Ge2Si in I41/amd, +2% biaxial strain parallel to (001); PBEsol (remark: without LO-TO splitting); highest zone-center phonon frequency 388 cm⁻¹
2H-AgGaO2; PET-OMAD-S (machine-learned potential) (remark: without LO-TO splitting); highest zone-center phonon frequency 679 cm⁻¹ [expt.: AgGaO2 (3-layer polytype, R-3m): highest zone-centre phonon = 674 cm⁻¹ (powder, Raman)]
KYS2 in R-3m; PBEsol (remark: without LO-TO splitting); highest zone-center phonon frequency 269 cm⁻¹
Al2PN in R3m; PET-OMAD-S (machine-learned potential) (remark: without LO-TO splitting); highest zone-center phonon frequency 703 cm⁻¹
LiF in Fm-3m, +0.5% biaxial strain in the (111) plane; PBEsol (remark: without LO-TO splitting); highest zone-center phonon frequency 308 cm⁻¹ [expt.: unstrained LiF (Fm-3m): highest zone-centre phonon = 305.2 cm⁻¹]
fluorite-type PtAl2 in Fm-3m, at 1.5 GPa; PBEsol (remark: without LO-TO splitting); highest zone-center phonon frequency 304 cm⁻¹
half-Heusler TiNiSi, uniaxial strain ε = +2.4% along [001]; PBEsol (remark: without LO-TO splitting); highest zone-center phonon frequency 349 cm⁻¹
SnSi5 in I-4m2; PET-OMAD-S (machine-learned potential) (remark: without LO-TO splitting); highest zone-center phonon frequency 472 cm⁻¹
VCoSi in F-43m; PET-OMat-S (machine-learned potential) (remark: without LO-TO splitting); highest zone-center phonon frequency 357 cm⁻¹
Pt2Si in I4/mmm, (001) biaxial strain, ε_∥ = +3%, ε_⊥ = 0; PBEsol (remark: without LO-TO splitting); highest zone-center phonon frequency 291 cm⁻¹
VWSi4 in Cmmm; PBEsol (remark: without LO-TO splitting); highest zone-center phonon frequency 434 cm⁻¹
Mg3NF3 in Pm-3m, (111) biaxial strain, ε_∥ = +2.4%, ε_⊥ = 0; PBEsol (remark: without LO-TO splitting); highest zone-center phonon frequency 544 cm⁻¹
ordered Sc0.5In0.5N in R-3m; PET-OMat-S (machine-learned potential) (remark: without LO-TO splitting); highest zone-center phonon frequency 545 cm⁻¹
YSc2AlN4 in Cmmm; PBEsol (remark: without LO-TO splitting); highest zone-center phonon frequency 636 cm⁻¹
CaCd2As2 in P-3m1; PBEsol (remark: without LO-TO splitting); highest zone-center phonon frequency 186 cm⁻¹
B1 HfC, +3% [001]/[110] shear strain; PBEsol (remark: without LO-TO splitting); highest zone-center phonon frequency 461 cm⁻¹
NbRhCo2 in P4/mmm; MACE-MPA-0 (machine-learned potential) (remark: without LO-TO splitting); highest zone-center phonon frequency 223 cm⁻¹
RuCoSi2 in P4/mmm; LDA (remark: without LO-TO splitting); highest zone-center phonon frequency 474 cm⁻¹
ZrTaNb2N4 in P4mm; PBEsol (remark: without LO-TO splitting); highest zone-center phonon frequency 590 cm⁻¹
L12 Ag3Mg; PBEsol (remark: without LO-TO splitting); highest zone-center phonon frequency 227 cm⁻¹
CoCuAl3 in P3m1; r²SCAN (remark: without LO-TO splitting); highest zone-center phonon frequency 391 cm⁻¹
Ti in P6/mmm, -0.5% biaxial strain parallel to (0001); PBEsol (remark: without LO-TO splitting); highest zone-center phonon frequency 225 cm⁻¹
NiCu3 in Pm-3m; PBEsol (remark: without LO-TO splitting); highest zone-center phonon frequency 278 cm⁻¹
cubic Laves phase Au2Bi; PBEsol (remark: without LO-TO splitting); highest zone-center phonon frequency 189 cm⁻¹
c-BN, at 5 GPa; PET-OMAD-S (machine-learned potential) (remark: without LO-TO splitting); highest zone-center phonon frequency 1043 cm⁻¹ [expt.: BN (zinc blende (cubic), F-43m) at ambient pressure: highest zone-centre phonon = 1056 cm⁻¹ (Raman scattering)]
TiNb2Al in P4/mmm; PBEsol (remark: without LO-TO splitting); highest zone-center phonon frequency 307 cm⁻¹
Hf2ZrCN2 in P3m1; PET-OMat-S (machine-learned potential) (remark: without LO-TO splitting); highest zone-center phonon frequency 598 cm⁻¹
TaZr2TiN4 in P4/mmm; PBEsol (remark: without LO-TO splitting); highest zone-center phonon frequency 572 cm⁻¹
AgCu2Sn in P-6m2; r²SCAN (remark: without LO-TO splitting); highest zone-center phonon frequency 260 cm⁻¹
zinc-blende ZnS in F-43m, +1% biaxial strain in the (001) plane; PBEsol (remark: without LO-TO splitting); highest zone-center phonon frequency 277 cm⁻¹ [expt.: unstrained ZnS (F-43m): highest zone-centre phonon = 277 cm⁻¹ (Raman scattering at room temperature)]
delafossite CuInO2 in R-3m; PET-OMAD-S (machine-learned potential) (remark: without LO-TO splitting); highest zone-center phonon frequency 651 cm⁻¹ [expt.: highest zone-centre phonon = 678 cm⁻¹ (3-layer polytype, powder, Raman)]
dolomite CaMgC2O6 in R-3, at 4 GPa; PBEsol (remark: without LO-TO splitting); highest zone-center phonon frequency 1463 cm⁻¹ [expt.: CaMgC2O6 (R-3) at ambient pressure: highest zone-centre phonon = 1441 cm⁻¹ (295 K, Raman)]